Simulation summary

Crystal; Symmetry; Case; Functional; Remark; Result; experimental value
Cd₅S₄Te; R3m; -; DFT (PBEsol); without LO-TO splitting; highest zone-center phonon 292 cm-1; -
Mg₃SSe₂; P3m1; -; rSCAN; -; theoretical smallest direct gap 3.314 eV; -
C15 CaNi₂; -; substitutional Mn on the Ni site (MnNi), 6.25% Mn-doped; DFT (PBE); -; "density of states within about 0.4 eV of the Fermi level 0.777 states/eV per atom; spin polarisation near the Fermi level -5.17 %; net spin moment of the cell 3.921 μB; largest spin moment on one atom 3.135 μB"; -
α-cristobalite silica; -; -; DFT (PBEsol); -; "lattice constant a 5.027 Å; lattice constant c 7.005 Å; density 2.255 g/cm³; mean distance to the nearest neighbour 1.620 Å; shortest distance between two atoms 1.620 Å"; a = 4.971, c = 6.928 Å (α-cristobalite, 296 K), density = 2.26 g/cm³ (cristobalite, X-ray density, phase in fly ash sintered at 1200 C, X-ray diffraction)
Cd3S2Te; I-4m2; -; RPBE; -; theoretical band gap 0.65 eV; -
epsilon-HfH2; I4/mmm; -; DFT (PBEsol); -; "lattice constant a 3.469 Å; lattice constant c 4.234 Å; density 11.76 g/cm³; mean distance to the nearest neighbour 2.032 Å; shortest distance between two atoms 2.032 Å"; a = 3.461, c = 4.395 Å (diffraction), density = 11.4 g/cm³ (tetragonal, 298 K)
Ge₂Si₅C; Pmm2; neutral C vacancy (VC), 32-atom supercell; PBE+D3(BJ); -; density of states within about 0.4 eV of the Fermi level 0.173 states/eV per atom; -
MgCdZn2S4; P3m1; (11-20) surface, 7.8 Å film; revPBE; -; theoretical smallest direct gap 2.608 eV; -